In experiments on Ca3Rh4Sn13 (Pm-3n), the Debye temperature is 213 K (polycrystal, calorimetric, T³ term of low-temperature specific heat).
Q: What does r²SCAN give for Remeika phase Ca3Rh4Sn13 (remark: metallic, and in good metals electrons carry most of the heat)?
A: The ratio of bulk modulus to shear modulus is 2.72, the longitudinal sound velocity is 4.00 km s⁻¹, the v_t is 1.99 km s⁻¹, the average sound velocity is 2.23 km s⁻¹, the Debye temperature is 233 K and the theoretical minimum κ_L is 0.55 W/m·K.

Task: estimate the r²SCAN result for SnP4O12 (No. 15).
Answer: distance to the convex hull 20 meV/atom, E_coh per atom 5.16 eV per atom, ρ_calc 3.27 g cm⁻³ and formation energy E_f calculated with spin–orbit coupling (SOC) -2.167 eV per atom

Task: estimate the r²SCAN result for Ba2Ir2GaSn3 (No. 8).
Answer: width of the hyperbolic region 0.00 eV and mean imaginary part of the interband dielectric function from 800 to 2500 nm 29

Q: What does r2SCAN+U give for Ra2CrUO6 (No. 225)?
A: The ΔE_f is -3.14 eV per atom.